compound  symmetry  system  method  volume [Å³ per atom]  experimental value
ZnSbAs  P3m1, no. 156  -  PET-OMAD-S (machine-learned potential)  21.1  -
CdInSbSe  R3m, no. 160  -  HSE06  32.2  -
BaAu2SiTe3Se  P1, no. 1  +1.6% [100] uniaxial strain  GGA-PBEsol  30.0  -
Cd3BiClI2  Pm  -  r²SCAN  39.1  -
CdInPSe  R3m, no. 160  -  r²SCAN  27.2  -
Sr2Ni2GaGe  P4mm, no. 99  -  HSE06  22.9  -
ringwoodite (Mg2SiO4)  -  +3% [111] uniaxial strain  LDA  9.3  unstrained Mg2SiO4 (Fd-3m): volume 9.36 Å³/atom (diffraction)
Pd2NiSi6  P-3m1, no. 164  -  HSE06  14.9  -